First-principles data

Hf<sub>2</sub>V<sub>3</sub>Mn (space group R-3m, rhombohedral) by hybrid DFT (HSE06) → V/N 15.4 Å³/atom
HgGa4P4S (space group R3m) by DFT-PBEsol → V/N 20.9 Å³/atom
Zr<sub>2</sub>CoSi<sub>2</sub> (space group Immm, orthorhombic), lattice parameters set to Zr<sub>2</sub>PdSi<sub>2</sub> values by DFT (r2SCAN) → average DOS within approximately ±0.2 eV of the Fermi level 0.662 states/eV per atom
BaCdPH (space group P63mc), on the lattice of BaCaPH by DFT (r2SCAN) (remark: without LO-TO splitting) → highest-frequency Γ mode without LO–TO splitting 1187 cm-1
In<sub>4</sub>AsP<sub>3</sub> (space group Pm-3m, cubic) by DFT (LDA) → bulk elastic modulus 85 GPa
NaAg<sub>3</sub>Li<sub>2</sub>Sb<sub>2</sub> (space group P3m1, trigonal) by DFT-PBEsol → V/N 20.3 Å³/atom
InGeSbTe<sub>3</sub> (space group P3m1, trigonal) by SevenNet-0 (machine-learned potential) → heat of formation -0.17 eV/atom
SrCaO4 (space group C2) by PBEsol+D3(BJ) → effective mass of electrons 1.13 mₑ
FePd3 (space group I4/mmm) by EAM (force field) → V/N 14.0 Å³/atom
CdP2 (space group I4122) by GW (G0W0 from PBEsol) → computed bandgap energy 1.16 eV [observed: CdP2 (P43212): band gap = 2.02 eV (single crystal, 293 K)]
Sn<sub>3</sub>Ge<sub>2</sub>Si<sub>3</sub> (space group P3m1, trigonal) by DFT (r2SCAN) (remark: without LO-TO splitting) → highest-frequency Γ mode without LO–TO splitting 371 cm-1
YTiN<sub>2</sub> (space group R-3m, rhombohedral) by optB88-vdW → V/N 11.9 Å³/atom